Calculated properties

A neutral Ru vacancy defect in intermetallic ScZrRuAg (P4mm, #99) (32-atom cell) was studied in DFT-PBEsol, where its mean density of states in a window of roughly ±0.4 eV centred on EF equals 0.810 states/eV per atom.

A neutral Cu interstitial in CuNiIrS4 (Imma) (28-atom cell) was studied in DFT-PBEsol, where its mean density of states in a window of roughly ±0.4 eV centred on EF equals 0.477 states/eV per atom.

Within DFT (r2SCAN), a substitutional Ru impurity at the Zr site in aluminum zirconium carbide Al4Zr2C5 (R-3m, #166) (1 in 8) is found to have a mean density of states in a window of roughly ±0.4 eV centred on EF of 0.208 states/eV per atom.

the hafnium cobalt germanide HfCoGe2 (P4/nmm, #129) was studied in BLYP, where its mean density of states in a window of roughly ±0.4 eV centred on EF equals 0.614 states/eV per atom.

the molybdenum gallium selenide Mo4GaSe8 (I-4m2, #119) was studied in r2SCAN+D3(BJ)-ATM (remark: doubtful: the cell's symmetry or starting geometry may have kept it from a lower structure), where its mean density of states in a window of roughly ±0.4 eV centred on EF equals 0.465 states/eV per atom and its DOS spin polarization near EF equals -29.20 %.

Within r2SCAN+SOC, a substitutional Mg impurity at the Zn site (site 2 of 2) in intermetallic Sr4Pd5Zn3 (P-6m2, #187) (1 in 9) is found to have a mean density of states in a window of roughly ±0.4 eV centred on EF of 0.368 states/eV per atom.

A neutral Hf vacancy in Hf2TaNbC4 (I4/mmm) (32-atom cell) was studied in LAK, where its mean density of states in a window of roughly ±0.4 eV centred on EF equals 0.237 states/eV per atom.

A substitutional Zr impurity at the Ti site in intermetallic ScTiNi4Al2 (P4/mmm, #123) (1 in 4) was studied in BEEF-vdW, where its mean density of states in a window of roughly ±0.4 eV centred on EF equals 0.708 states/eV per atom.

A neutral Cu vacancy defect in intermetallic BaCaCuAl (R3m, #160) (28-atom cell) was studied in r2SCAN+rVV10, where its mean density of states in a window of roughly ±0.4 eV centred on EF equals 0.893 states/eV per atom.

Within r2SCAN+SOC, a substitutional Sr impurity at the K site (14-fold site) in potassium antimonide K3Sb2 (C2/c, #15) (1 in 18) (remark: doubtful: the average over energy may be far from the value at the Fermi level itself, and can even change the other way) is found to have a mean density of states in a window of roughly ±0.4 eV centred on EF of 0.594 states/eV per atom.

Cu2Sb-type AlGeMn was studied in DFT (r2SCAN), where its mean density of states in a window of roughly ±0.4 eV centred on EF equals 0.350 states/eV per atom, its DOS spin polarization near EF equals 30.84 % and its max. atomic spin moment ms equals 2.591 Bohr magnetons. Experimentally, AlGeMn (P4/nmm) has an ordered moment of 1.4 μB (powder, for Mn, neutron diffraction).

Within r2SCAN+SOC, a substitutional Mo impurity at the Ti site in intermetallic TiV5Pd2 (P-4m2, #115) (1 in 4) is found to have a mean density of states in a window of roughly ±0.4 eV centred on EF of 1.188 states/eV per atom.

the osmium aluminum boride OsAl2B2 (P4/mbm, #127) was studied in DFT (r2SCAN), where its mean density of states in a window of roughly ±0.4 eV centred on EF equals 0.221 states/eV per atom.

A neutral Zr vacancy defect (site 1 of 3) in intermetallic Zr5Ru (P4/mmm, #123) (24-atom cell) was studied in DFT-PBEsol (remark: doubtful: the average over energy may be far from the value at the Fermi level itself, and can even change the other way), where its mean density of states in a window of roughly ±0.4 eV centred on EF equals 1.122 states/eV per atom.

A neutral Pd-on-Au antisite (8-fold site) in intermetallic SrPdAu4 (P-6m2, #187) (36-atom cell) was studied in DFT (r2SCAN) (remark: doubtful), where its mean density of states in a window of roughly ±0.4 eV centred on EF equals 0.234 states/eV per atom.

Within r2SCAN+rVV10, a substitutional Fe impurity at the Ru site in intermetallic Ta3Ru (Fm-3m, #225) (1 in 8) is found to have a mean density of states in a window of roughly ±0.4 eV centred on EF of 0.647 states/eV per atom.

Within BEEF-vdW, intermetallic LaAu3 (P63/mmc, #194) is found to have a mean density of states in a window of roughly ±0.4 eV centred on EF of 0.374 states/eV per atom.

Within vdW-DF-cx, a substitutional La impurity at the Ba site in intermetallic Ba6Pt2Au (P-31m, #162) (1 in 18) is found to have a mean density of states in a window of roughly ±0.4 eV centred on EF of 0.579 states/eV per atom.

Within SOGGA, a substitutional Al impurity at the Si site in GeSiTi2Zr2 (P4mm, #99) (1 in 4) is found to have a mean density of states in a window of roughly ±0.4 eV centred on EF of 0.872 states/eV per atom.

Within DFT (LDA), a neutral Ca-on-In antisite (10-fold site) in intermetallic CaCu4In8 (C2/m, #12) (26-atom cell) is found to have a mean density of states in a window of roughly ±0.4 eV centred on EF of 0.342 states/eV per atom.

Within DFT (r2SCAN), intermetallic ZrPtAl (P-62c, #190) (remark: doubtful: the average over energy may be far from the value at the Fermi level itself, and can even change the other way) is found to have a mean density of states in a window of roughly ±0.4 eV centred on EF of 0.412 states/eV per atom.

intermetallic SrNiCuZn (R3m, #160) was studied in hybrid DFT (HSE06), where its mean density of states in a window of roughly ±0.4 eV centred on EF equals 0.373 states/eV per atom.

Within DFT-PBEsol, a substitutional C impurity at the P site (6-fold site) in magnesium vanadium phosphide MgV6P4 (P-6m2, #187) (1 in 12) is found to have a mean density of states in a window of roughly ±0.4 eV centred on EF of 0.786 states/eV per atom.

Within r2SCAN+D3(BJ)-ATM+SOC, a substitutional Ge impurity at the Sn site in intermetallic CaYSn2 (P4/mmm, #123) (1 in 16) is found to have a mean density of states in a window of roughly ±0.4 eV centred on EF of 0.554 states/eV per atom.

Within HSE03, a substitutional Zr impurity at the Ti site (site 2 of 4) in C3N4Ti7 (R-3m, #166) (4.76% Zr) is found to have a mean density of states in a window of roughly ±0.4 eV centred on EF of 0.266 states/eV per atom.

Within DFT (LDA), a 2D slab of nickel tantalum sulfide NiTa2S6 (remark: doubtful) is found to have a mean density of states in a window of roughly ±0.4 eV centred on EF of 0.185 states/eV per atom.

the platinum nickel germanide Pt2Ni12Ge7 (P-6, #174) was studied in DFT (r2SCAN), where its mean density of states in a window of roughly ±0.4 eV centred on EF equals 0.440 states/eV per atom.

Within HISS, La2Cu2GeSn (P-6m2) is found to have a mean density of states in a window of roughly ±0.4 eV centred on EF of 0.197 states/eV per atom.

Within hybrid DFT (HSE06), a neutral O interstitial in titanium silicide Ti10Si7 (P-31m, #162) (34-atom cell) is found to have a mean density of states in a window of roughly ±0.4 eV centred on EF of 0.421 states/eV per atom.

A neutral N vacancy defect (site 5 of 6) in hafnium zirconium titanium nitride HfZrTi4N6 (P3m1, #156) (48-atom cell) was studied in HISS, where its mean density of states in a window of roughly ±0.4 eV centred on EF equals 0.307 states/eV per atom.

A substitutional Au impurity at the Nb site (site 2 of 2) in intermetallic NbIr (Pmma, #51) (1 in 12) was studied in hybrid DFT (HSE06), where its mean density of states in a window of roughly ±0.4 eV centred on EF equals 0.564 states/eV per atom.

Within DFT (r2SCAN), a neutral Fe-on-Zn antisite in intermetallic FeNi9Zn2 (P4/mmm, #123) (48-atom cell) is found to have a mean density of states in a window of roughly ±0.4 eV centred on EF of 0.680 states/eV per atom, a DOS spin polarization near EF of -51.34 %, a net spin magnetization integrated over the cell of 34.81 Bohr magnetons and a max. atomic spin moment ms of 3.158 Bohr magnetons.